Computed values

Fe₁₃Ir₃ (P4/mmm, No. 123), neutral Fe vacancy (site 2 of 4), 32-atom cell, Ir-rich
functional: r2SCAN
ΔEf: 1.68 eV

MgNiSi (Pnma)
functional: r2SCAN
average DOS within approximately ±0.4 eV of the Fermi level: 0.348 states/eV per atom

Pb₄SnS₅(010) slab (C2/m, No. 12), 8.3 Å film
functional: r2SCAN+rVV10
calculated energy gap: 1.33 eV
experiment: bulk Pb0.8Sn0.2S (alloy, Pnma): band gap = 1.22 eV (295 K, diffuse reflectance)

InGa₂As₃(110) slab (C222₁, No. 20), 11.0 Å film
functional: HISS
calculated smallest direct gap: 1.777 eV

CaMgPt₂Al₂(101̄0) slab (P3̄m1, No. 164), 15.2 Å film
functional: PBEsol
remark: doubtful
average DOS within approximately ±0.2 eV of the Fermi level: 0.469 states/eV per atom

V₄InGaC₂ (P6̄m2, No. 187)
functional: r2SCAN
average DOS within approximately ±0.2 eV of the Fermi level: 0.591 states/eV per atom

GeSiCSn (Pm)
functional: r2SCAN
cell length a: 6.065 Å
b: 3.654 Å
c: 6.536 Å

Hf₂AlB₆(101̄0) slab (P6/mmm, No. 191), 9.2 Å film
functional: HSE06
remark: doubtful: it includes the strain energy of another functional's geometry
γ_surf: 3.54 J m-2

Hf₃P(100) slab (I4̄, No. 82), 10.6 Å film
functional: HSE06
remark: doubtful: it includes the strain energy of another functional's geometry
γ_surf: 2.11 J m-2

CuSO₄ (P2₁/m, No. 11)
functional: r2SCAN+D3(BJ)
remark: not the ground state
mean layer spacing: 4.686 Å

Sc₄InAlN₆ (P2/m, No. 10)
functional: HSE06
calculated maximum gap around the Fermi energy: 1.923 eV
calculated energy gap between occupied and unoccupied states: 1.923 eV

Ni3Sn-type La3Al (P63/mmc), (0001) surface, 8.1 Å film
functional: r2SCAN
workfunction: 3.22 eV

stannite Cu2ZnSiS4 (I-42m), Cl substituting for S, 1 in 16
functional: HSE06
calculated maximum gap around the Fermi energy: 1.983 eV
calculated energy gap between occupied and unoccupied states: 0.000 eV
experiment: undoped Cu2ZnSiS4 (phase not stated): optical gap = 3.25 eV (300 K, unpolarized, absorption)

Ca₃Ta₃WN₈ (R3̄m, No. 166), O on the N site (6-fold site), 1 in 16
functional: PBEsol
energy of substitution: -1.87 eV

anti-K2NiF4-type K₄OBr₂(100) slab, 7.7 Å film
functional: HSE06
calculated smallest direct gap: 1.905 eV

Cu₂PtC₆N₈H₆ (P3̄m1, No. 164), neutral Cu vacancy, 69-atom cell
functional: rVV10
remark: doubtful: the cell isn't fully relaxed
net μ_spin per cell: 1 μ_B
largest single-site spin moment (m_max): 0.170 μ_B

Nb₃B₂ (P4/mbm, No. 127)
functional: PBEsol
average DOS within approximately ±0.4 eV of the Fermi level: 0.314 states/eV per atom

Fe6PtPdNi4 (P4mm), Cu substituting for Ni (site 3 of 4), 25% Cu
functional: PBEsol
average DOS within approximately ±0.4 eV of the Fermi level: 0.808 states/eV per atom
spin polarisation of the electronic states near the Fermi level: -45.28 %
net μ_spin per cell: 18.59 μ_B
largest single-site spin moment (m_max): 2.754 μ_B

Sc2HfIn (P4/mmm), (110) surface, 6.9 Å film
functional: r2SCAN+SOC
workfunction: 3.79 eV

MgTa₂O₆ (C2/m, No. 12)
functional: DD-RSH-CAM
calculated energy gap: 7.33 eV
experiment: MgTa2O6 (P42/mnm): optical gap = 4.28 eV (at an unstated temperature, from the absorption edge in transmission, on a single crystal)

K₂Pd₃Te₄(001) slab (Fmmm, No. 69), 13.5 Å film
functional: HISS
ionisation energy: 4.12 eV

Ba2SnTeS6 (Pmn21)
functional: r2SCAN
me*: 0.61 m₀

NbPO₅ (P4/nmm, No. 129), Sn on the Nb site, 1 in 4
functional: DSH
calculated energy gap between occupied and unoccupied states: 3.548 eV
net μ_spin per cell: 1 μ_B
largest single-site spin moment (m_max): 0.804 μ_B

PbCd₃Se₂Te₂(010) slab (Amm2, No. 38), 15.1 Å film
functional: MS-PBEl
calculated energy gap: 1.53 eV

Sc3As2S (Immm), (010) surface, 5.3 Å film
functional: HSE03
calculated energy gap: 0.00 eV

Au₃Sn₄ (C2/m, No. 12)
functional: HSEsol
calculated energy gap: 0.00 eV

TaMoCo₃Al₇ (P1, No. 1)
functional: optB88-vdW
average DOS within approximately ±0.4 eV of the Fermi level: 0.711 states/eV per atom

CsTlBr₂ (R3̄m, No. 166)
functional: DSH
calculated maximum gap around the Fermi energy: 5.458 eV
calculated energy gap between occupied and unoccupied states: 5.458 eV

Y4BiAs2Se (P2/m), neutral As vacancy (site 2 of 2), 32-atom cell
functional: r2SCAN
mean radial shift ⟨Δr⟩ of the defect's first neighbours (negative if inward): 0.035 Å
greatest distance moved by any host atom: 0.039 Å

TiP-type MoC, In on the Mo site (site 1 of 2), 1 in 16
functional: r2SCAN
cell length a: 2.938 Å
c: 11.38 Å
avg. dopant–NN distance (6 neighbors): 2.361 Å
lattice volume change on a per-atom basis: 1.734 %

Y₄IrIn (F4̄3m, No. 216), Ru on the Ir site, 1 in 4
functional: r2SCAN+rVV10
average DOS within approximately ±0.4 eV of the Fermi level: 0.754 states/eV per atom

ZrIrCu (Cmcm, No. 63)
functional: MACE-MPA-0 (machine-learned potential)
volume: 16.8 Å^3/atom